HSE06 predicts that monoclinic PbScBr4F [No. 12] has a calculated Eg^dir of 3.93 eV.
HSE06 predicts that tetragonal BiHgO2I [No. 99] has a calculated Eg^dir of 2.96 eV.
HSE06 gives rhombohedral As2Te2Se [No. 166] a calculated Eg^dir of 0.94 eV.
HSE06 gives tetragonal KAgTe [No. 129] a calculated Eg^dir of 1.67 eV.
HSE06 predicts that rhombohedral Na3Cu3As2 [No. 166] has a calculated Eg^dir of 1.17 eV.
HSE06 predicts that rhombohedral CaIn2Te4 [No. 166] has a calculated Eg^dir of 0.50 eV.
HSE06 gives NaLiPdSe2 [Cmc21] a calculated Eg^dir of 1.94 eV.
r2SCAN predicts that monoclinic NaBe2(BO3)F2 [No. 4] has a calculated Eg^dir of 6.90 eV.
HSE06+D3 gives monoclinic ZrTiS6 [No. 6] a calculated Eg^dir of 1.48 eV, a crystal density of 3.70 g/cm³ and an E_compound − E_competing phases of 19 meV atom⁻¹.
r2SCAN predicts that orthorhombic Na2PtS2 [No. 36] has a calculated Eg^dir of 1.92 eV.
HSE06 gives tetragonal LiSc2F7 [No. 127] a calculated Eg^dir of 7.93 eV.
HSE06 gives monoclinic Ti2SnO6 [No. 15] a calculated Eg^dir of 4.30 eV.
HSE06 predicts that chalcopyrite CuGaTe2 [No. 122] has a calculated Eg^dir of 1.38 eV. When it is measured, the band gap is 1.24 eV (at about 300 K).
HSE06 gives rhombohedral MoP2H [No. 166] a calculated Eg^dir of 1.16 eV.
HSE06 gives ZrTiSe2S4 [Pm] a calculated Eg^dir of 1.07 eV.
HSE06 predicts that rhombohedral RbScO2 [No. 166] has a calculated Eg^dir of 5.32 eV.